Task: estimate the HSE06 result for ordered Cd0.75Zn0.25S0.5Te0.5 (R3m, No. 160).
Answer: computed smallest direct gap 0.956 eV

Task: estimate the PBEsol result for LaSr2O3F (P4/nmm, No. 129).
Answer: computed smallest direct gap 1.715 eV

Q: What does DD-PBE0 give for the calcium tin oxide CaSn2O5 (C2/c, No. 15)?
A: The computed smallest direct gap is 3.997 eV.

Q: What does DD-r²SCANH give for the tantalum oxide Ta2O5 (C2/m, No. 12)?
A: The computed smallest direct gap is 6.137 eV.
Experimentally, Ta2O5 (Amm2) has a band gap of 4.0 eV (powder, diffuse reflectance).

Task: estimate the HSE06 result for BeK4AsP (R3m, No. 160).
Answer: computed smallest direct gap 1.677 eV

Q: What does LDA give for NaAg2AlF6 (Fm-3m)?
A: The computed smallest direct gap is 2.314 eV.

Q: What does PBEsol+U give for Pb3Mg3Se2Te4 (P3m1, No. 156)?
A: The computed smallest direct gap is 0.891 eV.

Task: estimate the r2SCAN result for ordered InP0.4As0.4Sb0.2 (C2, No. 5).
Answer: computed smallest direct gap 0.367 eV